formula & symmetry & case & theory & result & measured \\
\hline
PdAl12 & Cmmm & compare: mixture & DFT (PBEsol) & volume V from the PBE functional revised for solids (PBEsol) 16.46 Å3/atom; PBEsol formation enthalpy ΔH$_f$ at 0 K -0.119 eV per atom & - \\
tiemannite (HgSe) & - & compare: structure & DFT (PBEsol) & volume V from the PBE functional revised for solids (PBEsol) 28.83 Å3/atom; PBEsol formation enthalpy ΔH$_f$ at 0 K -0.206 eV per atom & volume 28.07 Å³/atom (diffraction), formation enthalpy -59 kJ/mol (cubic) \\
Mo$_5$SiSb$_2$ & I4/mcm, No. 140 & compare: mixture & DFT (PBEsol) & volume V from the PBE functional revised for solids (PBEsol) 16.04 Å3/atom; PBEsol formation enthalpy ΔH$_f$ at 0 K 0.032 eV per atom & - \\
Ba$_{2}$ThC$_{6}$ & #15 & compare: mixture & DFT (PBEsol) & volume V from the PBE functional revised for solids (PBEsol) 19.12 Å3/atom; PBEsol formation enthalpy ΔH$_f$ at 0 K 0.013 eV per atom & - \\
AlAcO$_3$ & Pm$\bar{3}$m, No. 221 & compare: mixture & DFT (PBEsol) & volume V from the PBE functional revised for solids (PBEsol) 11.37 Å3/atom; PBEsol formation enthalpy ΔH$_f$ at 0 K -3.383 eV per atom & - \\
CrOBr & Pmmn, No. 59 & compare: mixture & DFT (PBEsol) & volume V from the PBE functional revised for solids (PBEsol) 17.55 Å3/atom; PBEsol formation enthalpy ΔH$_f$ at 0 K -1.380 eV per atom; largest magnetic moment on any atom in GGA-PBEsol 2.38 μ_B & volume 17.40 Å³/atom (diffraction) \\
Co$_4$LaB$_4$ & P4$_2$/n, No. 86 & compare: mixture & DFT (PBEsol) & volume V from the PBE functional revised for solids (PBEsol) 10.35 Å3/atom; PBEsol formation enthalpy ΔH$_f$ at 0 K -0.496 eV per atom & - \\
PtNiGe & Pnma, No. 62 & compare: structure & DFT (PBEsol) & volume V from the PBE functional revised for solids (PBEsol) 13.36 Å3/atom; PBEsol formation enthalpy ΔH$_f$ at 0 K -0.394 eV per atom & - \\
Rh$_3$Ti$_6$Y & Cmcm, No. 63 & compare: mixture & DFT (PBEsol) & volume V from the PBE functional revised for solids (PBEsol) 16.67 Å3/atom; PBEsol formation enthalpy ΔH$_f$ at 0 K -0.537 eV per atom & - \\
IrRhPaBa & Pmmn, No. 59 & compare: elements & DFT (PBEsol) & volume V from the PBE functional revised for solids (PBEsol) 24.88 Å3/atom; PBEsol formation enthalpy ΔH$_f$ at 0 K -0.553 eV per atom & - \\